CaPbF4 in R-3m, +1% biaxial strain in the (0001) plane / r²SCAN+rVV10 / computed band-gap energy: 4.96 eV
AlO₃Y in No. 74, +2% biaxial strain parallel to (001) / GGA-PBEsol / atomic volume: 10.4 Å³/atom; vs experimental value: unstrained AlO3Y (P63/mmc): volume 12.34 Å³/atom (diffraction)
In3P2As in P3m1, +0.75% biaxial strain in the (0001) plane / PET-OMat-S+D3(BJ) (machine-learned potential) (remark: without LO-TO splitting) / top zone-centre optical mode: 318 1/cm
ordered Ta₀.₅Nb₀.₅C in No. 227 / DFT-LDA / atomic volume: 10.8 Å³/atom
ordered Mg₀.₇₅Zn₀.₂₅O in No. 221 / r²SCAN / atomic volume: 9.4 Å³/atom
InNaSe₂ in No. 166, ε_[11̄00] = +2.4%, uniaxial / revPBE+D3(BJ) / atomic volume: 23.9 Å³/atom; vs experimental value: unstrained InNaSe2 (R-3m): volume 23.79 Å³/atom (diffraction)
WCrB8 in C2/m, +1.2% biaxial strain in the (001) plane / MACE-MPA-0 (machine-learned potential) / atomic volume: 8.2 Å³/atom
Ge₂Lu₂O₅ in No. 164 / PBEsol0 / computed min. direct gap: 2.274 eV
CrS₄V in No. 187, lattice fixed to that of MoCrS₄ / optB86b-vdW / net magnetic moment μ: 0.13 μ_B/atom
Na2MoO4 in Fd-3m, +1% uniaxial strain along [001], other dimensions held / GGA-PBEsol / lowest zone-center optical phonon frequency (negative if imaginary): 108.6 1/cm / mean electronic dielectric constant ε_∞: 2.927 / static refractive index n(0) averaged over directions: 1.711 / extraordinary minus ordinary refractive index: 0.004; vs experimental value: unstrained Na2MoO4 (Fd-3m): refractive index 1.714 (powder, at 589 nm, grain immersion)
ordered GaSe₀.₅S₀.₅, two-dimensional (2D) nanosheet / r²SCAN (remark: doubtful) / direction-averaged hole mass m_h (harmonic mean): 3.726 m_e
Mo₃Se₈V in No. 25 / MS2 / average DOS within approximately ±0.4 eV of the Fermi level: 0.268 states/eV per atom